DFT results

* monoclinic ordered Hg0.25Zn0.75S0.5Se0.5 [Pm], uniaxial strain ε = +1% along [100]: Stillinger-Weber (force field) (remark: without LO-TO splitting) ω_max(Γ) 436 1/cm
* tetragonal MgVGe [P4/nmm], external pressure of 4 GPa: HSEsol (remark: without LO-TO splitting) ω_max(Γ) 322 1/cm
* beta-cristobalite silicon(IV) oxide [I-42d], shear strain of +1.5% between the [110] and [001] directions: PBEsol (remark: without LO-TO splitting) ω_max(Γ) 1104 1/cm [observed: unstrained SiO2 (P42/mnm): highest zone-centre phonon 966.2 cm⁻¹ (Raman)]
* orthorhombic ordered Hg0.5Zn0.5S [Pna21], (001) in-plane biaxial strain of +1%: PBEsol (remark: without LO-TO splitting) ω_max(Γ) 318 1/cm